compound & space group & system & method & result & experimental value \\
\hline
SrCaCdSb2 & Cmc21 & - & r2SCAN+rVV10 & shear modulus G 26.5 GPa; modulus of elasticity in tension 65.2 GPa & - \\
MnP2O6 & I4122 & - & DFT (PBE) & atomic volume 30 Å^3/atom & MnP2O6 (C2/c): volume 12.59 Å³/atom (diffraction) \\
tetragonal Ba₂AgUO₆ & I4/m, #87 & - & DFT (r2SCAN) & net spin moment 0.0 μB/atom & - \\
Mn2NiAl & P4/mmm & - & r2SCAN+rVV10 & atomic volume 13 Å^3/atom & - \\
monoclinic B₂H₅Cl & P2₁, #4 & - & r2SCAN+D4 & net spin moment 0.0 μB/atom & - \\
rhombohedral CdCr₂O₇ & R3̄c, #167 & spin-unpolarized & r2SCAN+U & density ρ 3.03 g/cm³ & - \\
KFeTi2O6 & Immm & - & DFT (r2SCAN) & net spin moment 0.0 μB/atom & - \\
tetragonal ThZnSnO & P4/nmm, #129 & - & DFT (r2SCAN) & shear modulus G 46 GPa; modulus of elasticity in tension 119 GPa & - \\
hexagonal BaLa₂Zn₃Sn₃ & P6₃/mmc, #194 & - & DFT (r2SCAN) & formation energy from the elements -0.7 eV/atom & - \\
K2PdBr5 & P4/mcc & - & r2SCAN+rVV10 & density ρ 3.72 g/cm³; formation energy ΔEcp relative to the most competing phases 24 meV/atom; cohesive energy (E_coh) 2.89 eV/atom & - \\
hexagonal Ta₂BAs & P6₃/mmc, #194 & - & DFT (PBE) & net spin moment 0.0 μB/atom & - \\
tetragonal CaCd₂Al₂ & I4/mmm, #139 & - & DFT (r2SCAN) & atomic volume 22 Å^3/atom & - \\
monoclinic Na₂LiPO₄ & Pc, #7 & - & DFT (r2SCAN) & density ρ 2.58 g/cm³; formation energy ΔEcp relative to the most competing phases 10 meV/atom; cohesive energy (E_coh) 4.75 eV/atom & - \\
orthorhombic Rb₂NaTaS₄ & Fddd, #70 & - & DFT (r2SCAN) & atomic volume 33 Å^3/atom & - \\
rhombohedral RbNa₃SnO₃ & R3̄, #148 & - & hybrid DFT (HSE06) & calculated energy band gap 3.0 eV & - \\
tetragonal K₃CoO₄ & I4̄2m, #121 & - & r2SCAN+rVV10 & highest magnetic moment on any atom 2.25 μB; μ0M 0.00 T; FM stabilisation energy against the most favourable competing order -2 meV per magnetic atom & - \\
tetragonal tricalcium dinitride (Ca₃N₂) & I4/mmm, #139 & - & DFT (r2SCAN) & calculated energy band gap 0.0 eV & Ca3N2 (α, anti-bixbyite, Ia-3): band gap 1.55 eV \\
tetragonal LuNi₂Ge₂ & I4/mmm, #139 & - & DFT (r2SCAN) & density ρ 9.43 g/cm³; formation energy ΔEcp relative to the most competing phases -27 meV/atom; cohesive energy (E_coh) 4.93 eV/atom; density of states at the Fermi energy 0.59 per eV per atom & - \\
tetragonal RbTcF₅ & P4/mmm, #123 & - & HSE06+D3 & calculated energy band gap 3.7 eV & - \\
Ruddlesden-Popper Sr₃Fe₂O₇ & - & - & r2SCAN+U & atomic volume 12 Å^3/atom & Sr3Fe2O7 (P4/mmm): volume 12.60 Å³/atom (diffraction) \\
orthorhombic CaO·H₂O & Pnma, #62 & - & DFT (PBE) & cohesive energy (E_coh) 4.29 eV/atom & Ca(OH)2 (P-3m1): cohesive energy 2097.9 kJ/mol, or 4.3487 eV per atom (298.15 K, enthalpy of atomisation at 298 K) \\
orthorhombic lithium nickel vanadate (LiNiVO₄) & Imma, #74 & - & DFT (PBE) & atomic volume 10 Å^3/atom & - \\
BaLaFeTiO6 & F-43m & - & r2SCAN+U & formation energy from the elements -3.1 eV/atom & - \\
rhombohedral SnP₂Se₆ & R3, #146 & - & hybrid DFT (HSE06) & calculated energy band gap 1.2 eV & - \\
trigonal CaAgI₃ & P3̄m1, #164 & - & r2SCAN with spin-orbit coupling & Eg (r2SCAN+SOC) 2.35 eV & - \\
cubic VMnCoGa & F4̄3m, #216 & - & DFT (PBE) & density ρ 8.21 g/cm³; formation energy ΔEcp relative to the most competing phases 30 meV/atom; cohesive energy (E_coh) 4.50 eV/atom; density of states at the Fermi energy 0.12 per eV per atom & - \\
tetragonal OsOF₃ & I4/m, #87 & - & r2SCAN+rVV10 & net spin moment 0.0 μB/atom & - \\
rhombohedral TiVO₃ & R3c, #161 & - & PBE+U & formation energy from the elements -2.9 eV/atom & - \\
orthorhombic GdWMoB₆ & Pmma, #51 & - & DFT (r2SCAN) & shear modulus G 186 GPa; modulus of elasticity in tension 446 GPa & - \\
W2CoNiSi2 & P21/m & - & DFT (r2SCAN) & shear modulus G 173 GPa; modulus of elasticity in tension 435 GPa & - \\
TiS3 & P21/m & - & r2SCAN+rVV10 & density ρ 3.22 g/cm³; formation energy ΔEcp relative to the most competing phases -25 meV/atom; cohesive energy (E_coh) 4.70 eV/atom & density 3.25 g/cm³ (x-ray) \\
triclinic RbNaPb₂Se₃ & P1̄, #2 & - & r2SCAN+rVV10 & density ρ 5.69 g/cm³; cohesive energy (E_coh) 3.23 eV/atom & - \\